[optB88-vdW] W10O29 in P2/m: volume per atom = 14.1 A^3/atom [measured: volume = 13.67 Å³/atom (diffraction)]
[SCAN] alpha-beryllium hydride in Ibam: volume per atom = 7.7 A^3/atom [measured: volume = 8.09 Å³/atom (diffraction)]
[r²SCAN+rVV10] A15 Nb3Pb in Pm-3n: volume per atom = 19.0 A^3/atom [measured: volume = 18.30 Å³/atom (diffraction)]
[optB88-vdW] rock-salt HfN in Fm-3m: volume per atom = 11.7 A^3/atom [measured: volume = 11.53 Å³/atom (diffraction)]
[BLYP] chalcopyrite CuGaS2 in I-42d: volume per atom = 20.4 A^3/atom [measured: volume = 18.72 Å³/atom (diffraction)]
[MS2] bismuth selenoiodide in Pnma: volume per atom = 33.9 A^3/atom [measured: volume = 32.34 Å³/atom (293 K, diffraction)]
[r²SCAN0] delta-aluminum oxyhydroxide in Pmn2_1: volume per atom = 6.9 A^3/atom [measured: volume = 7.05 Å³/atom (diffraction)]
[r²SCANh] europium orthovanadate in I4_1/amd: volume per atom = 13.8 A^3/atom
[r²SCAN+rVV10] Ba2CoWO6 in Fm-3m: volume per atom = 13.1 A^3/atom [measured: volume = 13.33 Å³/atom (diffraction)]
[rev-vdW-DF2] calcium magnesium orthosilicate olivine: volume per atom = 12.2 A^3/atom [measured: volume = 12.24 Å³/atom (diffraction)]
[SCAN] alabandite (manganese sulfide): volume per atom = 17.1 A^3/atom [measured: volume = 17.82 Å³/atom (diffraction)]
[PBE+U] alpha-MoO3 in Pnma (remark: it relaxed far from the starting structure): volume per atom = 15.2 A^3/atom [measured: volume = 12.69 Å³/atom (diffraction)]